Calculated properties

formula  symmetry  case  observed  method  remark  result
Te  R-3  -  -  r²SCAN+rVV10  -  root mean square atomic displacement (Te, ∥ c, 298 K) 0.144 Å; 298 K rms displacement ⟨u_⊥c²⟩^(1/2) of tellurium atoms 0.130 Å
BaCaMgSbAs  Cmc21  -  -  r²SCAN+rVV10 and r²SCAN  -  vibrational frequency with the highest IR intensity 163 cm-1; integrated IR intensity (strongest peak) 399 km/mol; total infrared absorption intensity 1454 km/mol; highest polar LO phonon frequency 296 cm-1
AlScMgO4  R3m  -  -  r2SCAN  signs depend on the cell's orientation  electronic term of the EO tensor element r22 0.29 pm/V; electronic term of the EO tensor element r33 0.27 pm/V; electronic term of the EO tensor element r13 0.06 pm/V; electronic term of the EO tensor element r51 0.07 pm/V
PdCaF6  R-3  negative charge carriers (e⁻)  -  r²SCAN with spin–orbit coupling  The electrons are so heavy that they may hop rather than move in bands, which the calculation assumes  Seebeck coefficient α for a doping density of 1e+18/cm³ at 600 K -869 μV/K; Seebeck coefficient α for a doping density of 1e+19/cm³ at 600 K -671 μV/K; Seebeck coefficient α for a doping density of 1e+20/cm³ at 600 K -472 μV/K; Seebeck coefficient α for a doping density of 1e+21/cm³ at 600 K -273 μV/K
CuCaAs  P63/mmc  -  -  r²SCAN with spin–orbit coupling  The undoped crystal's own electrons and holes change the coefficient by 10 μV/K or more up to 10¹⁹ per cm³ at 300 K, up to 10¹⁹ at 600 K and up to 10²⁰ at 900 K, and the second set's often at heavier doping and lower temperature too. Those values hang on the gap, and on giving electrons and holes the same relaxation time. r2SCAN usually makes a gap too narrow. HSE06 gives these bands a gap of 0.48 eV  intrinsic carrier density at 300 K 3.2e+18 cm^-3; intrinsic carrier density at 600 K 2.2e+19 cm^-3; intrinsic carrier density at 900 K 5.8e+19 cm^-3
graphite (C)  P63/mmc  -  linear thermal expansion coefficient 7.86 10⁻⁶/K (graphite, 313 K)  r²SCAN+rVV10  -  average linear thermal expansion coefficient at 100 K 4.5 ppm/K; average linear thermal expansion coefficient at 200 K 6.4 ppm/K; average linear thermal expansion coefficient at 300 K 7.2 ppm/K; average linear thermal expansion coefficient at 400 K 7.8 ppm/K; average linear thermal expansion coefficient at 500 K 8.2 ppm/K; average linear thermal expansion coefficient at 700 K 8.8 ppm/K
C6H18Cl4MnN2  P21/c  -  volume 11.18 Å³/atom (295 K, diffraction)  r²SCAN+rVV10  -  cell volume per atom 11 Å3/atom
MgAl2Te2Se2  C2  -  -  r²SCAN and r²SCAN+rVV10  -  refractive index for light polarized at θ = 38° from z and φ = 0° from x 2.376; refractive index for light polarized at θ = 52° from z and φ = 180° from x 2.389; refractive index for light polarized along the b axis 2.394
SnGaInO5  P2/m  positive charge carriers (holes)  -  r²SCAN with spin–orbit coupling  The holes are so heavy that they may hop rather than move in bands, which the calculation assumes  (S²σ/τ)_max at T = 300 K 7.8 ×10¹⁰ W/(m K² s); (S²σ/τ)_max at T = 600 K 13 ×10¹⁰ W/(m K² s); (S²σ/τ)_max at T = 900 K 14 ×10¹⁰ W/(m K² s)
AlGaSrTe4  P4/nbm  T = 300 K  -  r²SCAN+rVV10  -  phonon thermal conductivity 1.8 W/m·K; kL (no isotope scattering) 1.9 W/m·K; phonon thermal conductivity κph in grains of size 100 nm 1.3 W/m·K; lattice component of thermal diffusivity 1.5 mm²/s; heat capacity at constant volume (Cv) 1.21 MJ/(m³ K); heat-capacity-weighted anharmonic linewidth-to-frequency ratio in percent 1.3
TiCoF6  R-3  -  -  r²SCAN+U  -  root mean square atomic displacement (Co, ∥ c, 298 K) 0.090 Å; 298 K rms displacement ⟨u_⊥c²⟩^(1/2) of cobalt atoms 0.090 Å; root mean square atomic displacement (Ti, ∥ c, 298 K) 0.081 Å; 298 K rms displacement ⟨u_⊥c²⟩^(1/2) of titanium atoms 0.087 Å; root mean square atomic displacement (F, ∥ c, 298 K) 0.124 Å; 298 K rms displacement ⟨u_⊥c²⟩^(1/2) of fluorine atoms 0.122 Å
MoNiO4  Cmcm  -  MoNiO4 (C2/m): highest zone-centre phonon 961.7 cm⁻¹ (single crystal, 295 K, Raman spectroscopy)  r²SCAN+U  without LO-TO splitting  ω_max(Γ) 953 cm-1
BiBa4AsO  I4mm  -  -  r²SCAN and r²SCAN+rVV10  -  largest electro-optic tensor element rij 5.23 pm/V; maximum electro-optic figure of merit n³r 115 pm/V; maximum n³r/ε with ε along the applied field 7.12 pm/V
MoZrScO6  P42nm  -  -  r²SCAN+U  -  root mean square atomic displacement (O, ∥ c, 298 K) 0.072 Å; 298 K rms displacement ⟨u_⊥c²⟩^(1/2) of oxygen atoms 0.081 Å
ZnO  R3m  at 300 K  ZnO (P63mc): thermal conductivity 55 W/(m K) (along c, 295 K, time-domain thermoreflectance); ZnO (wurtzite, P63mc): thermal conductivity 60 W/(m K) (in the basal plane)  r2SCAN  -  lattice thermal conductivity (κl) along [100] 39 W/m·K; κph ∥ b 39 W/m·K; c-axis lattice thermal conductivity 38 W/m·K
Sn2RbBr5  I4/mcm  negative charge carriers (e⁻)  -  HSE06 with spin–orbit coupling  -  Seebeck coefficient α for a doping density of 1e+18/cm³ at 300 K -482 μV/K; Seebeck coefficient α for a doping density of 1e+19/cm³ at 300 K -285 μV/K; Seebeck coefficient α for a doping density of 1e+20/cm³ at 300 K -98 μV/K; Seebeck coefficient α for a doping density of 1e+21/cm³ at 300 K -47 μV/K